Simulation summary

Q: What does GGA-PBEsol give for wurtzite GaN (P63mc)?
A: The lowest optical phonon at the zone centre (negative if imaginary) is 137.9 cm⁻¹.

Task: estimate the BLYP result for MgAg2SiS4 (I-4).
Answer: bulk modulus 51 GPa

Task: estimate the GGA-PBE result for Ti3NiSi8 (Pm-3m).
Answer: formation energy -0.12 eV per atom

Q: What does GGA-PBEsol give for double perovskite Ba2CaWO6 (Fm-3m) (+0.8% biaxial strain in the (001) plane)?
A: The density is 6.614 g/cm³, the mean distance to the nearest neighbour is 2.172 Å, the shortest distance from Ca to its first shell of neighbours is 2.253 Å, the longest distance from Ca to its first shell of neighbours is 2.291 Å and the strain normal to the (001) plane is -0.394 %.

Task: estimate the GGA-PBEsol result for ordered InTe0.6S0.4 (I4/mmm) (-3% uniaxial strain along [100]).
Answer: volume 26.3 Å³ per atom

Task: estimate the GGA-PBE result for ordered CdSe0.5S0.5 (Pmn21) (+1.5% biaxial strain in the (001) plane) (remark: without LO-TO splitting).
Answer: highest zone-center phonon 260 cm⁻¹

Task: estimate the GGA-PBE result for SrSnPb2 (P4/mmm).
Answer: volume 31.2 Å³ per atom

Task: estimate the PBE+D3(BJ) result for ordered NbSe0.5Te1.5 (P3m1).
Answer: volume 24.5 Å³ per atom

Task: estimate the GFN1-xTB (tight binding) result for Ge5Si3 (P3m1) (-2.4% uniaxial strain along [11-20]).
Answer: calculated band gap 0.00 eV

Q: What does PET-OMAD-S (machine-learned potential) give for W2Si3C5 (I-4m2)?
A: The shear modulus (Hill average) is 51.90 GPa, the Young's modulus (Hill average) is 144.8 GPa, the elastic constant C11 is 368.5 GPa, the elastic constant C12 is 104.5 GPa, the elastic constant C13 is 189.2 GPa and the elastic constant C33 is 371.1 GPa.

Task: estimate the r²SCAN+rVV10 result for ordered Ba2AlTa0.5Nb0.5O6 (I4/mmm).
Answer: bulk modulus 177 GPa

Task: estimate the GGA-PBEsol result for HfSiO4 (Ima2) (at 3 GPa) (remark: doubtful).
Answer: hole mass (harmonic mean over directions) 2.181 m_e

Q: What does SevenNet-0 (machine-learned potential) give for InAlSe3 (C2/m)?
A: The volume is 25.0 Å³ per atom.

Q: What does GGA-PBE give for Ga2Al2GeO8 (C2/m) (+1.2% uniaxial strain along [001])?
A: The electron effective mass is 0.31 electron masses.

Q: What does r²SCAN give for Ta4BC (P4/mcc)?
A: The density is 15.61 g/cm³, the mean distance to the nearest neighbour is 2.421 Å, the lattice constant a is 5.663 Å and the lattice constant c is 4.952 Å.

Task: estimate the PET-OMat-S (machine-learned potential) result for 21R-SiC (R3m) (+1.6% biaxial strain in the (10-10) plane).
Answer: volume 10.8 Å³ per atom
Measurements on unstrained SiC (P3m1) find a volume of 10.35 Å³/atom (diffraction).

Task: estimate the GGA-PBE result for HfNbIr2O8 (C2/m) (-1% uniaxial strain along [001]).
Answer: lattice constant a 9.443 Å, lattice constant b 6.400 Å, lattice constant c 4.640 Å, density 9.283 g/cm³, mean distance to the nearest neighbour 2.020 Å and shortest distance from O to its first shell of neighbours 2.000 Å

Q: What does r²SCAN give for PdNi3Si4 (Pm) (+2% biaxial strain in the (100) plane)?
A: The calculated band gap is 0.00 eV.

Q: What does GGA-PBEsol give for a sheet of CdCl2 (+1% biaxial strain in its plane)?
A: The mean distance to the nearest neighbour is 2.634 Å, the height between the outermost atoms is 2.818 Å, the shortest distance from Cl to its first shell of neighbours is 2.634 Å and the longest distance from Cl to its first shell of neighbours is 2.634 Å.

Q: What does GW (G0W0 from PBE) give for ordered Al0.5In0.5N (P4/mmm)?
A: The calculated smallest direct gap is 3.420 eV.
In the lab, Al0.5In0.5N (alloy, wurtzite, P63mc) shows an optical gap of 2.56 eV (film, sputtered on sapphire, degenerate n-type 10^20-10^21 cm-3, Burstein-Moss shifted).

Q: What does PW91 give for ordered Hf0.5Zr0.5O2 (P-4m2) (+3% biaxial strain in the (001) plane)?
A: The calculated band gap is 3.69 eV.

Q: What does r²SCAN give for MgNiFe4O8 (R3m) (-0.8% biaxial strain in the (0001) plane) (remark: not the ground state)?
A: The lattice constant a is 5.924 Å, the lattice constant c is 14.61 Å, the density is 4.875 g/cm³, the mean distance to the nearest neighbour is 1.949 Å, the shortest distance from O to its first shell of neighbours is 1.904 Å and the longest distance from O to its first shell of neighbours is 2.075 Å.

Q: What does PET-OMAD-S (machine-learned potential) give for ScInBN3 (P-3m1)?
A: The formation energy is -0.13 eV per atom.

Task: estimate the PBE+U result for Zn2VAsO7 (C2/m) (C2/m order with 0% unlike pairs) (remark: doubtful: it includes the strain energy of another functional's geometry).
Answer: energy relative to the Cm order 12.25 meV/atom